Calculated properties

MnNi2Sb (P63/mmc, No. 194) by PBEsol -> average volume per atom 14.1 Å^3/atom [expt.: MnNi2Sb (Fm-3m): volume 13.50 Å³/atom (diffraction)]
SrMnV3O10 (P-1, No. 2) by r2SCAN -> theoretical k-mesh bandgap (can be wider than the actual bandgap, values under 0.1 eV given as 0) 0.69 eV
PbGePBr (Pmn21, No. 31), ε_biax = +2% in the (010) plane, all other strains zero by HSE06@PBE -> theoretical lowest direct bandgap 1.429 eV
GeSiO4 (P21, No. 4), with the lattice vectors of SnSiO4 by PBE -> theoretical bandgap energy 3.72 eV
FeCoNi2 (I-4m2) by PBE -> intraband plasma frequency ωp (E ∥ c) 5.826 eV, product of resistivity and electron mean free path, averaged over directions 7.314 10⁻¹⁶ Ω m², ρλ perpendicular to the c-axis 7.582 10⁻¹⁶ Ω m², ρ × λ parallel to the c axis 6.832 10⁻¹⁶ Ω m²
NbSnC2 (R3m, No. 160) by PET-OMAD-S (machine-learned potential) -> lowest Γ-point phonon frequency excluding acoustic modes (imaginary reported as negative) 87.42 cm-1
Ag6AsPO8 (P23, No. 195) by PBE (remark: doubtful) -> density of states N(E) averaged over approximately EF ± 0.4 eV 0.075 states/eV per atom
Cu2In2S3Se (C2, No. 5), [010] axis strained uniaxially by -0.5% by PBEsol -> a 12.50 Å, cell length b 5.524 Å, cell parameter along the c axis 5.558 Å, ρ 5.133 g/cm³, mean NN distance 2.344 Å, shortest bond length from In to its first coordination sphere 2.492 Å
HgSO4 (F-43m, No. 216) by PBE -> average volume per atom 25.6 Å^3/atom [expt.: HgSO4 (Pmn21): volume 12.59 Å³/atom (diffraction)]
LuMg2 (Fd-3m) by MACE-MPA-0 (machine-learned potential) -> speed of sound (longitudinal, polycrystalline) 3.883 km/s, transverse acoustic velocity vT in polycrystalline form 2.239 km/s, Debye characteristic temperature from elastic data 252.9 K
Sr2HfTiO6 (P4/mmm, No. 123) by MACE-MPA-0 (machine-learned potential) -> elastic stiffness coefficient c44 92.02 GPa
Mo2S3Se, isolated sheet by AM05 (remark: doubtful) -> ionization potential 5.63 eV